Simulation summary

compound & space group & system & theory & remark & result & measured \\
\hline
Ba2H2O2ClBr & P3m1 & on the lattice of Sr2H2O2ClBr & r2SCAN meta-GGA & - & lowest optical phonon at the zone centre (negative if imaginary) 40.43 cm⁻¹ & - \\
ordered InAs$_{0.8}$Sb$_{0.2}$ & R3m & at 2 GPa & r2SCAN meta-GGA & - & lowest optical phonon at the zone centre (negative if imaginary) 27.31 cm⁻¹ & - \\
Sr2Ca2Bi2S & I4/mmm & - & r2SCAN meta-GGA & - & lowest optical phonon at the zone centre (negative if imaginary) 49.93 cm⁻¹ & - \\
RhCoTa & C2/m & -1.5% biaxial strain in the (001) plane & PET-OMat-S (machine-learned potential) & - & lowest optical phonon at the zone centre (negative if imaginary) 106.5 cm⁻¹ & - \\
ordered In$_{0.2}$Al$_{0.8}$P & R3m & at 4.5 GPa & DFT (PBEsol) & - & lowest optical phonon at the zone centre (negative if imaginary) 46.80 cm⁻¹ & - \\
AuLaSO$_{2}$ & P2$_{1}$ & - & MACE-MPA-0 (machine-learned potential) & - & lowest optical phonon at the zone centre (negative if imaginary) 36.53 cm⁻¹ & - \\
Ge2STe & Cm & +1% biaxial strain in the (100) plane & SevenNet-l3i5 (machine-learned potential) & doubtful: it relaxed to a cell whose proportions differ from the given one's by over 8% & lowest optical phonon at the zone centre (negative if imaginary) 52.09 cm⁻¹ & - \\
Au2PSe4 & I-42m & - & DFT (PBEsol) & - & lowest optical phonon at the zone centre (negative if imaginary) 28.98 cm⁻¹ & - \\
GaS & R-3m & -0.5% uniaxial strain along [0001] & rev-vdW-DF2 & - & lowest optical phonon at the zone centre (negative if imaginary) 73.38 cm⁻¹; mean lattice thermal conductivity at 300 K 18.96 W/(m K); lattice thermal conductivity across the c axis at 300 K 27.02 W/(m K); lattice thermal conductivity along the c axis at 300 K 2.837 W/(m K); mean lattice thermal conductivity at 300 K with a single isotope of each element 19.88 W/(m K) & unstrained GaS (P63/mmc): thermal conductivity = 10 W/(m K) (single crystal, in the basal plane, 295 K, steady-state heat flow) \\
Ba2Cu2STeSe & Cm & +1% biaxial strain in the (001) plane & r2SCAN meta-GGA & - & lowest optical phonon at the zone centre (negative if imaginary) 35.38 cm⁻¹ & - \\
ordered Ge$_{0.2}$Si$_{0.8}$ & I-4m2 & at 0.5 GPa & Tersoff (force field) & - & lowest optical phonon at the zone centre (negative if imaginary) 101.9 cm⁻¹ & - \\
L12 Pd$_{3}$Ti & - & - & optB86b-vdW & - & lowest optical phonon at the zone centre (negative if imaginary) 139.3 cm⁻¹ & - \\
AlIn$_{5}$P$_{4}$Sb$_{2}$ & P3m1 & +1.5% uniaxial strain along [1-100], other dimensions held & SevenNet-l3i5 (machine-learned potential) & - & lowest optical phonon at the zone centre (negative if imaginary) 22.43 cm⁻¹ & - \\
Al$_{3}$VZr$_{2}$ & R-3m & - & HSE12s & doubtful & lowest optical phonon at the zone centre (negative if imaginary) 137.3 cm⁻¹ & - \\
CuAgCdSnS4 & I-4 & - & r2SCAN meta-GGA & - & lowest optical phonon at the zone centre (negative if imaginary) 44.31 cm⁻¹ & - \\
Mg2PbGeP4 & I-4 & on the lattice of Mg2PbGeAs4 & MACE-MPA-0 (machine-learned potential) & - & lowest optical phonon at the zone centre (negative if imaginary) 75.56 cm⁻¹ & - \\